{"formula": "MgCdZn4S6", "sg": "R3", "xc": "LDA", "calculated maximum bandgap in the neighbourhood of the Fermi energy [eV]": 1.855, "calculated highest occupied to lowest unoccupied eigenvalue gap [eV]": 1.855}
{"formula": "platinum (Pt)", "sg": "I4/mmm", "case": "(110) face, d_slab = 7.1 Å", "xc": "HSE06", "remark": "doubtful", "vacuum work function [eV]": 5.90, "experimental value": "Pt (Fm-3m): work function 5.4 eV ((110) face)"}
{"formula": "InB₂P₂As", "sg": "P3m1", "case": "(112̄0) face, d_slab = 5.2 Å", "xc": "HSE06", "E_vac − E_CBM [eV]": 4.25}
{"formula": "RbCaH₂F", "sg": "P4/mmm", "case": "Sb incorporated on the Ca sublattice (SbCa), 1 of 6 replaced", "xc": "LDA", "remark": "doubtful: it includes the strain energy of another functional's geometry", "ΔE_sub [eV]": 4.51}
{"formula": "ordered Cs₀.₄Li₀.₆Br", "sg": "C2/m", "case": "S incorporated on the Br sublattice (SBr) (4-fold site), 1 of 15 replaced", "xc": "HSE06", "ΔE_sub [eV]": 2.68}
{"formula": "ordered Sr₄As₀.₅P₂.₅", "sg": "I4̄", "xc": "PET-MAD-S 1.6 (machine-learned potential)", "heat of formation [eV/atom]": -1.26}
{"formula": "Ta₈CuAuAl₂", "sg": "P422", "xc": "vdW-DF2", "DOS within ~0.4 eV of EF [states/eV per atom]": 0.735}
{"formula": "ordered GaTe₀.₁₂₅Se₀.₅S₀.₃₇₅", "sg": "P3m1", "case": "Sn incorporated on the Ga sublattice (SnGa) (site 1 of 8), 1 of 24 replaced", "xc": "LDA", "remark": "doubtful", "cell spin magnetic moment [μ_B]": 0.239, "largest single-site spin moment (m_max) [μ_B]": 0.039}